Relaxed structures from a DFT study of interstitial Ta in Nb2O5 (C2/c)

They can include metastable forms and reference structures, such as a clean host or a free molecule. Learned potentials proposed many of the starting structures, and made any amorphous part.

A periodic cell (Nb20O50Ta, charge +5), relaxed in r2SCAN with forces of up to 0.48 eV/Å left:
71
Lattice="6.3972 -7.3394 0.0298 -7.8231 -2.4465 5.3619 -4.9713 -7.3394 -5.4214" pbc="T T T"
Nb -3.56 -11.137 -4.136
O -5.326 -6.996 -4.125
Nb -0.687 -13.505 -4.032
Nb -3.64 -6.15 -3.991
O -1.666 -10.188 -3.452
O -1.703 -15.109 -3.386
O -4.206 -9.587 -2.972
O 2.159 -11.995 -2.841
O -0.652 -12.592 -2.469
O -7.055 -10.166 -2.515
O -0.612 -7.699 -2.445
O -3.189 -11.942 -2.064
O 3.275 -9.499 -1.975
O -3.177 -7.042 -1.993
Nb -1.438 -10.892 -1.612
Nb -4.251 -13.458 -1.401
O -6.016 -12.726 -1.383
Nb -7.703 -8.647 -1.439
Nb -4.209 -8.609 -1.443
O -5.987 -7.852 -1.387
Nb 2.19 -6.115 -1.359
O 0.413 -5.415 -1.41
Nb 2.144 -11.034 -1.261
O 0.363 -10.296 -1.338
Nb -1.374 -6.113 -1.335
Nb 4.896 -8.623 -1.219
O -2.38 -14.378 -0.759
O -8.795 -11.892 -0.702
O -2.384 -9.454 -0.735
O 4.019 -7.033 -0.657
O -2.393 -4.59 -0.686
O 1.456 -2.829 -0.252
O -4.899 -15.008 -0.165
O -4.871 -10.132 -0.225
O 1.492 -7.677 -0.215
O -4.922 -5.183 -0.14
O -1.329 -11.964 0.144
O -7.767 -14.423 0.213
O -7.791 -9.51 0.202
O -1.269 -7.07 0.252
O -1.344 -2.235 0.261
O -3.839 -12.678 0.64
O -10.331 -10.195 0.726
O -3.944 -7.75 0.674
O 2.505 -5.326 0.675
O -3.899 -2.84 0.681
Nb -8.607 -6.518 1.124
O -6.627 -11.831 1.339
Nb -4.855 -11.111 1.303
O -0.353 -9.399 1.329
Nb -2.191 -8.407 1.302
O -6.719 -6.844 1.308
O -0.341 -4.556 1.315
Nb -2.11 -3.819 1.348
Nb -8.362 -11.039 1.354
Nb 1.559 -8.563 1.358
Ta -4.9 -6.22 1.385
Nb -0.894 -11.215 1.824
O -2.841 -10.25 1.91
O -9.525 -7.858 2.022
O -3.16 -5.328 2.007
O -5.451 -9.56 2.472
O 0.69 -7.149 2.508
O -5.645 -4.575 2.467
O -8.447 -5.232 2.662
O -2.13 -7.681 2.95
O -4.641 -6.97 3.347
O -4.64 -2.156 3.384
O -7.388 -3.124 3.825
Nb -2.809 -6.129 4.091
Nb -5.525 -3.555 4.36
